First-principles data

When the (111) ZrZnGa2 surface (P4/mmm) is calculated with RPBE (remark: on (111), next to Zr), the Ea(H2(g) dissociative adsorption, RPBE) is 0.31 eV, the dissociation barrier of adsorbed H2 (RPBE) is 0.59 eV and the ETS for H2 dissociation in RPBE is 0.31 eV.
We ran r²SCAN on the (10-11) surface of Sm2FeIr3 (R-3m) and found that its surface energy is 1.86 J/m2.
We ran r²SCAN on BaGe3SiO9 (P-6c2) and found that its elastic shear modulus is 61 GPa and its Young's modulus E is 158 GPa.
We ran r²SCAN on the (110) surface of inverse trirutile Cr2WO6 (P42/mnm) (atoms: relaxed in HSE06, against: GaAs) and found that its semilocal ionization energy is 6.73 eV and its electron affinity at the semilocal level is 5.53 eV.
When Li2CuGe (F-43m) is calculated with r2SCAN+rVV10, the bulk modulus K is 70 GPa.
We ran HSEsol on La16Mo7TeO48 (Cm) and found that its formation enthalpy is -2.91 eV atom⁻¹.
When Hf4ZrC4 (I4/m) is calculated with r²SCAN, the mean atomic volume is 14.0 A^3/atom.
When the (2-15) CaHg7Zn8S16 surface (P1) is calculated with r²SCAN, the surface energy is 0.31 J/m2.
When Ti3Nb2C4 (C2/m) is calculated with r²SCAN, the magnetic moment is 0.00 μB per atom.
When Sr4Ti3O10 (I4/mmm) is calculated with G₀W₀@r2SCAN (with r2SCAN's spin-orbit coupling added), the calculated minimum direct band gap (G0W0+SOC) is 4.11 eV and the calculated offset of the smallest direct gap above the band gap in G0W0 with SOC is 0.40 eV.
When Y8BiSc7O24 (P-1) is calculated with r2SCAN0, the magnetic moment is 0.00 μB per atom.
When the (10-12) surface of Nd3GaC3 (P63/m) is calculated with r2SCAN+D4, the surface energy is 1.19 J/m2.
We ran r2SCAN+rVV10 on Ta2MnAl3 (P63/mmc) and found that its formation enthalpy is -0.36 eV atom⁻¹.
When Cu2InBSe4 (I-4) is calculated with HSE06 with spin-orbit coupling where it matters, averaged at 300 K, over all directions, the HSE06 mean hole effective mass mh* is 0.85 m₀.
We ran HSE06 on InAl2P3 (Cc) and found that its mean atomic volume is 22.1 A^3/atom.
When HoIr (Pm-3m) is calculated with revTPSS (remark: 4f moments left out), the magnetic moment is 0.00 μB per atom.
When the Zn_{i} defect in ordered Sc0.25Al0.75N (Cm) is calculated with the study of a defect (r2SCAN, against HSE06's band edges), the ΔEf of the defect at midgap under optimal growth conditions for its formation is 3.67 eV and the interstitial E_f at EF = Eg/2 (elemental chemical potential) is 3.67 eV.
We ran r²SCAN on BaMg2P2 (P-3m1) and found that its calculated bandgap is 1.49 eV.
We ran r2SCAN+rVV10 on BaPdGe2 (Pmmn) and found that its mean atomic volume is 23.8 A^3/atom.
Experiment gives Cd2SiO4 (Fddd) a bulk modulus of 119.5 GPa (by diffraction, on a single crystal). When Cd2SiO4 (Pnma) is calculated with r²SCAN, the bulk modulus K is 124 GPa.
When the (001) Y7ZnIn8Te16 surface (Cm) is calculated with r²SCAN, the surface energy is 0.14 J/m2.
We ran RPBE on the (110) surface of FeGa4Al (I4/mcm) and found that its energy of nitrogen adsorption with the revised Perdew–Burke–Ernzerhof (RPBE) functional is -0.15 eV.
We ran r²SCAN on Ca2PtRhO6 (P21/c) and found that its bulk modulus K is 182 GPa.
We ran r2SCAN+rVV10 on Hg2ZnS3 (Cc) and found that its mass density is 6.70 g/cm³, its decomposition energy (negative if stable) is 35 meV/atom and its atomization energy per atom is 2.52 eV atom⁻¹.
Experimentally, BaWO4 (I41/a) has a refractive index of 1.84 (tetragonal, at 1064 nm). When scheelite-type BaWO4 (I41/a) is calculated with r2SCAN, of the electrons alone, at long wavelengths, the refractive index anisotropy (Δn) is 0.000 and the RI is 1.808.
When ilmenite-type LiNbO3 (gap: HSE06, wavelength: 589, thickness: 500) is calculated with r2SCAN with independent particles and HSE06's gap, where absorption reaches 1 per μm, the absorption onset (α = 1 μm⁻¹) is 5.53 eV.
When Mo3Si4 (I4/mmm) (ion: Si, by: vacancy, directions: 1) is calculated with a learned potential (on structures that it relaxed and DFT didn't), the MLIP migration energy for vacancy-mediated Si diffusion along the most favorable pathway is 0.82 eV.
We ran r²SCAN on the (001) Ni6SiS2 surface (I-4m2) (ISPIN = 1) and found that its vacuum work function is 4.39 eV.
When ZnMnO3 (R-3) is calculated with r2SCAN+rVV10, without spin-orbit coupling, averaged at 300 K, over all directions, the ⟨mh*⟩ is 2.50 m₀.
We ran r²SCAN on Lu2HgO4 (Fd-3m) and found that its bulk modulus K is 132 GPa.
When Y31WAg32 (Im-3m) is calculated with r²SCAN, the formation enthalpy is -0.27 eV atom⁻¹.
When AgHg2GaTe4 (I-42m) is calculated with r²SCAN, the ε_elec from r2SCAN is 12.90.